DFT results

crystal	symmetry	case	method	remark	result	measured
YWB4	P6/mmm	-	DFT-HSE06	-	average DOS within approximately ±0.2 eV of the Fermi level 0.210 states/eV per atom	-
TiSn3S3Se5	P3m1	-	rVV10	-	formation energy per atom -0.6 eV atom⁻¹	-
Na6OSe2	P-3m1	-	DFT-r2SCAN	without LO-TO splitting	top zone-centre optical mode 400 1/cm	-
TaV5	Cmmm	-	DFT-r2SCAN	-	ρ 8.551 g/cm3; average distance from each atom to its closest neighbor 2.582 Å; unit-cell parameter a 4.338 Å; cell length b 9.184 Å; unit-cell edge length c 4.246 Å; mean V-site bond distance (CN = 8) 2.630 Å	-
MnTe	Cmc21	+2.4% uniaxial strain along [100]	PBEsol+SOC	-	maximum site-projected spin moment 4.033 μB; highest atom-resolved orbital moment mL in absolute value 0.036 μB	unstrained MnTe (NiAs type, P63/mmc): ordered moment 5 μB (for Mn)
Y3CoNi2	P4/mmm	-	optB86b-vdW	doubtful: it includes the strain energy of another functional's geometry	formation energy per atom -0.3 eV atom⁻¹	-
chalcopyrite AgGaTe2	-	-0.75% uniaxial strain along [110]	rMGGAC	-	calculated bandgap 1.5 eV	unstrained AgGaTe2 (I-42d): band gap 1.36 eV
TaVSi2P2	P4mm	on the lattice of TaVSi2As2	MS2	-	average DOS within approximately ±0.2 eV of the Fermi level 0.272 states/eV per atom	-
BaSr2SnO	P4/mmm	-	DFT-PBEsol	-	bulk modulus 46 GPa	-
Sc2Ti2O7	C2/m	on the lattice of Sc2Si2O7	DFT-r2SCAN	-	average distance from each atom to its closest neighbor 1.819 Å; mean Ti-site bond distance (CN = 4) 1.783 Å	-
Cs2NaTa3O9	P-3m1	-	r²SCAN+D3(BJ)-ATM	-	electron effective mass m* 0.43 m_e	-
Ag2LiRhH6	P-3m1	-	PET-OMat-S (machine-learned potential)	-	elastic constant C11 63.85 GPa; elastic constant C12 75.10 GPa; elastic constant C13 9.29 GPa; elastic constant C33 58.02 GPa; elastic constant C44 3.57 GPa; max. Γ phonon freq. (computed cell) 1750 1/cm	-
In3AlP2	Ibam	-	DFT-HSE06	without LO-TO splitting	top zone-centre optical mode 430 1/cm	-
HfAs	P4/nmm	-	DFT-PBEsol	-	basal-plane resistivity scaling figure of merit (ρ0λ) 9.953 10⁻¹⁶ Ω m²; ρλ along the c-axis 24.51 10⁻¹⁶ Ω m²	-
VWC	P31m	on the lattice of TiWC	DFT-PBEsol	-	calculated bandgap 0.0 eV	-
Pd3Pt2AuIn6	Immm	-	optPBE-vdW	doubtful	ΔH_mix relative to PdPtIn2 (Fm-3m) and PdAuIn2 (Fm-3m) -1.330 meV/atom	-